Simulation summary

CeRhPb in P-62m | r2SCAN | computed band gap 0.00 eV
YbZn2As2 in P-3m1, (11-20) surface, 6.2 Å film | HSE06 | computed band gap 0.83 eV
tetragonal Zr2Sn in I4/mcm, (101) slab, thickness t = 10.9 Å | optB88-vdW | computed band gap 0.00 eV
tetragonal Y5Ir4In in P4/mmm, (110) slab, thickness t = 4.7 Å | r²SCAN+SOC | computed band gap 0.00 eV
tetragonal ScZrBi in P4/nmm, (001) slab, thickness t = 7.9 Å | PBEsol | computed band gap 0.00 eV
trigonal Pd3AgCu2 in P-3m1, (10-10) slab, thickness t = 7.1 Å | HSE06 | computed band gap 0.00 eV
GaAlS3 in Pnma | HSE06 | computed band gap 3.83 eV
tetragonal ZrNbGa in P4/nmm | r²SCAN+D3(BJ)-ATM | computed band gap 0.00 eV
tetragonal TiNb4Mo5 in P4/mmm, (110) slab, thickness t = 6.8 Å | r²SCAN+rVV10+SOC | computed band gap 0.00 eV
PdAu3In2 in C2/m, (100) surface, 12.0 Å film | HSE06 | computed band gap 0.00 eV
CuZn3Ga in Cmcm, (100) surface, 6.4 Å film | HSE06 | computed band gap 0.00 eV
cubic stannic sulfide in Fd-3m | PBEsol | computed band gap 1.06 eV; vs experiment: SnS2 (hexagonal, P-3m1): band gap 2.3 eV
tetragonal ordered PbS0.2Se0.8 in I4/m, (100) slab, thickness t = 9.6 Å | r2SCAN | computed band gap 1.29 eV
hexagonal titanium(IV) telluride in P63mc, 2D sheet, 4 ML | LDA (VWN) | computed band gap 0.00 eV; vs experiment: bulk TiTe2 (P-3m1): band gap 0 eV (metallic, no gap)
TiGeO4 in I-4m2, (100) surface, 7.4 Å film | HSE06 | computed band gap 4.62 eV
tetragonal Sr2MnTeO6 in I4/m, (100) slab, thickness t = 5.6 Å | HISS (remark: not the ground state) | computed band gap 2.72 eV
ZrTi3Ta2Ge4 in Amm2 | AM05 | computed band gap 0.00 eV
KFeCl3 in C2/m | M06-SX | computed band gap 3.53 eV
hexagonal La2Rh3Zn in P63/mmc, (10-10) slab, thickness t = 14.5 Å | r²SCAN+SOC | computed band gap 0.00 eV
orthorhombic VWB4 in Pmmm | HSE06 | computed band gap 0.00 eV
tetragonal SrScPd2Al in I-4m2, (100) slab, thickness t = 6.4 Å | HSE12s+SOC | computed band gap 0.00 eV
tetragonal HfZr2Ga2 in P4/mbm, (101) slab, thickness t = 11.5 Å | r2SCAN | computed band gap 0.00 eV
Fe4Pt3Ni in P4/mmm, (110) surface, 9.4 Å film | PBEsol | computed band gap 0.00 eV
Li2UN2 in P-3m1 | r2SCAN | computed band gap 0.00 eV
HfAuAg, (110) surface slab, ~8 Å thick | HSE06 | computed band gap 0.00 eV
tetragonal ScAuAg in P4/mmm, (110) slab, thickness t = 9.9 Å | r2SCAN | computed band gap 0.00 eV
TiPd2, (001) film, about 9 Å thick, with Pt for the outermost Pd | r2SCAN | computed band gap 0.00 eV
triclinic ordered Al1.25Ga0.75NP in P1 | GW (G0W0 from r²SCAN) | computed band gap 1.33 eV
CaPtH4, (001) film, about 10 Å thick (on the ordered crystal's own axes), with Br for the outermost H | HSE06 | computed band gap 0.00 eV
tetragonal YRu2Ge2 in I4/mmm, (100) slab, thickness t = 6.3 Å | r2SCAN | computed band gap 0.00 eV
PbSe in P63/mmc | HSE06 | computed band gap 0.15 eV; vs experiment: PbSe (cubic, Fm-3m): band gap 0.28 eV
tetragonal Cs2MgBr4 in I4/mmm | LDA | computed band gap 3.81 eV